Simulation summary

1. rubidium hafnium chloride (space group No. 225), at the lattice parameters of Cs<sub>2</sub>HfCl<sub>6</sub>: PET-OMat-S+D3(BJ) (machine-learned potential) bulk modulus B<sub>0</sub> 11 GPa
2. Al<sub>7</sub>PAs<sub>6</sub> (space group No. 44): PBE a-axis lattice constant 4.035 angstrom, b 28.23 angstrom, c lattice constant 5.698 angstrom, density 3.425 g/cm^3, average nearest-neighbor distance ⟨d<sub>NN</sub>⟩ 2.456 angstrom, minimum distance from As to its nearest neighbors 2.474 angstrom
3. FeC<sub>2</sub>N<sub>2</sub>S<sub>2</sub> (space group No. 2), (001) plane strained biaxially by +1.6%: HSE06 maximum local spin moment 1.741 μ_B; vs experiment: unstrained FeC2N2S2 (C2/m): ordered moment = 4.95 μB (for Fe, 10 K, neutron powder diffraction)
4. Ge<sub>5</sub>Si (space group No. 164), (0001) plane strained biaxially by -1%: SCAN V/N 21.9 Å³ per atom